Calculated properties

Crystal, Symmetry, Theory, Volume [Å³/atom], measured
CoGe2, I4/mcm, DFT-r2SCAN, 13.7, -
Ag2HgGeSe2S2, C2, r2SCAN+rVV10, 24.0, -
Cu2GeSeS2, Cmc21, DFT-r2SCAN, 19.3, -
orthorhombic Al2 Ca1 S2 Se2, Ama2, DFT-r2SCAN, 23.6, -
HfTi2N2, R-3m, DFT-r2SCAN, 12.1, -
triclinic Cr2 Cu5 O10, P-1, DFT-r2SCAN, 12.0, -
tetragonal ordered Sn0.5Ge0.5O2, P-42_1m, DFT-r2SCAN, 10.7, -
orthorhombic Ag2 Hf1 K2 Te4, C222, r2SCAN+rVV10, 33.0, -
triclinic Ba1 F2 O7 Si2 Y2, P-1, DFT-r2SCAN, 13.4, "volume 13.37 Å³/atom (293 K, diffraction)"
orthorhombic Cu1 H2 Pd3, Cmmm, DFT-r2SCAN, 10.4, -
rhombohedral Li3 O8 V5, R-3m, DFT-r2SCAN, 8.9, -
CuHgTe2, I-42d, r2SCAN+rVV10, 29.0, -
Sr3Au8, Immm, DFT-r2SCAN, 24.2, -
ZnBe2Te3, Cc, DFT-HSE06, 24.4, -
rhombohedral Al3 Co1 O6, R3, DFT-r2SCAN, 8.5, -
InAl3N4, Cm, DFT-r2SCAN, 11.6, -